Computed values

Ag2SnTiS4 (Pmn21), Li substituting for Sn, 1 in 4
functional: DFT (r2SCAN)
lattice constant a: 8.519 Å
lattice constant b: 6.791 Å
lattice constant c: 6.523 Å
mean distance from the doped site to its 4 nearest neighbours: 2.460 Å
change in volume per atom: -1.442 %

orthorhombic IrCuAl₂ (Cmme), neutral Al antisite on the Ir site, cell size N_atoms = 32
functional: hybrid DFT (HSE06)
density of states within about 0.4 eV of the Fermi level: 0.176 states/eV per atom

cubic Li₂CdGe (Fm-3m), neutral Cd antisite on the Li site, cell size N_atoms = 32
functional: DFT (r2SCAN)
mean outward shift of the defect site's first shell of neighbours: 0.129 Å
largest shift of a host atom: 0.154 Å

tetragonal CuInSe₂ (I-42m)
functional: MS2
volume: 26.0 Å³/atom
experiment: CuInSe2 (I-42d): volume = 24.30 Å³/atom (293 K, diffraction)

hexagonal Hf₄AlC₃ (P6₃/mmc)
functional: DFT (r2SCAN)
formation energy: -0.99 eV/atom

L12 Fe₃Pt, Na-for-Fe substitution, substitution level 1/24
functional: r2SCAN+rVV10
remark: doubtful: the cells may differ in a second way, such as a distortion that only some of them made, so their differences needn't come from the stated change
density of states within about 0.4 eV of the Fermi level: 0.733 states/eV per atom
spin polarisation near the Fermi level: -71.49 %
net spin moment of the cell: 71.39 μB
largest spin moment on one atom: 3.241 μB

hexagonal La₃Co₃Bi (P6₃/m), (0001) facet, d_slab = 6.3 Å
functional: hybrid DFT (HSE06)
magnetic moment: 0.05 μB/atom

Ca2SnO4 (Pbam), In substituting for Ca, 1 in 8
functional: DFT (r2SCAN)
substitution energy: 4.97 eV